Computed values

Q: What does r²SCAN+rVV10 give for Rb2FeI4 (space group P21)?
A: The density ρ is 4.12 g/cm³, the signed distance to the hull of all other phases (positive above) is -1 meV per atom and the cohesive energy (E_coh) is 2.90 eV/atom.

In experiments on FeF3 (Fd-3m), the ordered moment is 3.32 μB (for Fe, by neutron scattering). In experiments on FeF3 (R-3c), the saturation magnetisation is 0.004 T (300 K).
Task: estimate the r2SCAN result for FeF3 (space group R32).
Answer: site magnetic moment (max.) 3.98 μ_B, magnetic polarization J 0.00 T and energy by which FM order is favored over the best competing order -92 meV per magnetic atom

Q: What does r2SCAN give for Nb6Co16Si7 G phase?
A: The site magnetic moment (max.) is 1.23 μ_B, the magnetic polarization J is 0.00 T, the magnitude of the spin polarisation of the Fermi-level density of states is 0.0 % and the energy by which FM order is favored over the best competing order is -19 meV per magnetic atom.

Q: What does r²SCAN+rVV10 give for AgAsCl (space group P-3m1)?
A: The calculated lowest direct bandgap is 0.21 eV.

Q: What does r2SCAN give for Ra3CuBeO5 (space group P21/m)?
A: The average volume per atom is 19.2 Å³/atom.

Q: What does vdW-DF3-opt2 give for LaMgO (space group P4/nmm)?
A: The average volume per atom is 18.9 Å³/atom.

Q: What does r2SCAN give for ScPdCuSi2 (space group I-4m2)?
A: The calculated VBM–CBM gap is 0.00 eV.

Task: estimate the r²SCAN+rVV10 result for CsScTi2O6 (space group C2/m).
Answer: net magnetization 0.00 μB per atom

Q: What does HSE06 give for BaAl2Se2S2 (space group Cccm)?
A: The average volume per atom is 27.7 Å³/atom.

Task: estimate the r2SCAN result for MnTi2N2 (space group P4/nmm).
Answer: E_form -1.51 eV/atom

Task: estimate the HSE06 result for GaAlAs2 (space group P-4m2).
Answer: calculated VBM–CBM gap 1.97 eV

Task: estimate the r2SCAN result for Pb2O(TeO3) (space group C2/m).
Answer: density ρ 7.21 g/cm³, signed distance to the hull of all other phases (positive above) 47 meV per atom and cohesive energy (E_coh) 3.94 eV/atom

Q: What does r2SCAN give for CsTiTe2 (space group C2/m)?
A: The site magnetic moment (max.) is 0.97 μ_B and the magnitude of the spin polarisation of the Fermi-level density of states is 100 %.

Q: What does r²SCAN+rVV10 give for Eu(PF6)F (space group Cm)?
A: The E_form is -3.25 eV/atom.

Task: estimate the r2SCAN result for K3WN3 (space group Cmcm).
Answer: density ρ 4.10 g/cm³ and cohesive energy (E_coh) 4.14 eV/atom

Task: estimate the r²SCAN+rVV10 result for CoPt3Sn2Se12 (space group P2).
Answer: E_form -0.41 eV/atom

Task: estimate the r²SCAN+rVV10 result for Ca4SeS3 (space group I-43m).
Answer: average volume per atom 23.6 Å³/atom

Q: What does r2SCAN give for antiperovskite Mn3ZnN (space group Pm-3m)?
A: The bulk elastic modulus is 132 GPa.

Task: estimate the r²SCAN+rVV10 result for K4VI6 (space group Im-3m).
Answer: site magnetic moment (max.) 2.69 μ_B, magnetic polarization J 0.00 T and energy by which FM order is favored over the best competing order -1 meV per magnetic atom

Task: estimate the r²SCAN+rVV10 result for ReCl5 (space group C2/c).
Answer: site magnetic moment (max.) 1.07 μ_B, magnetic polarization J 0.00 T and energy by which FM order is favored over the best competing order -4.1 meV per magnetic atom

Task: estimate the HSE06 result for SbNS2F6 (space group C2/m).
Answer: calculated VBM–CBM gap 3.47 eV

Q: What does HSE06 give for Sr3CaO4 (space group Cmmm)?
A: The calculated VBM–CBM gap is 4.81 eV.

When TiNI (Pmmn) is measured, the volume is 20.68 Å³/atom (diffraction).
Task: estimate the r²SCAN+rVV10 result for TiNI (space group P3m1).
Answer: average volume per atom 19.3 Å³/atom

Q: What does PBE give for Sc2HfPt5 (space group P4/mmm)?
A: The density ρ is 15.14 g/cm³, the signed distance to the hull of all other phases (positive above) is 105 meV per atom, the cohesive energy (E_coh) is 6.33 eV/atom and the total DOS at the Fermi energy is 0.48 per eV per atom.

Task: estimate the r2SCAN result for Y3Co8Sn4 (space group P63mc).
Answer: average volume per atom 17.1 Å³/atom

Q: What does r²SCAN+U give for CoFeO(AsO4) (space group C2/c)?
A: The E_form is -1.50 eV/atom.

Q: What does r2SCAN give for AgAs2O6 (space group C2/c)?
A: The site magnetic moment (max.) is 0.48 μ_B, the magnetic polarization J is 0.00 T and the energy by which FM order is favored over the best competing order is -30 meV per magnetic atom.

Q: What does the RPA on formation and cohesion (on PBEsol's orbitals) give for Ti2CAs (space group P63/mmc) (remark: from hcp Ti and grey As)?
A: The RPA energy of formation ΔEf is -0.96 eV/atom.

Q: What does DD-r²SCANH with spin-orbit coupling give for spinel CdIn2Se4 (space group Fd-3m)?
A: The difference between the lowest direct and fundamental band gaps (E_dir − Eg) in DD-r2SCANH is 0.08 eV.

Q: What does r2SCAN give for L12 TiCo3 (space group Pm-3m) (no spin)?
A: The density ρ is 8.41 g/cm³, the cohesive energy (E_coh) is 4.77 eV/atom and the total DOS at the Fermi energy is 0.981 per eV per atom.

Task: estimate the r2SCAN result for Li4MgO3 (space group C2221).
Answer: average volume per atom 9.1 Å³/atom

Task: estimate the HSE06 result for RbNaO (space group Pnma).
Answer: calculated VBM–CBM gap 3.96 eV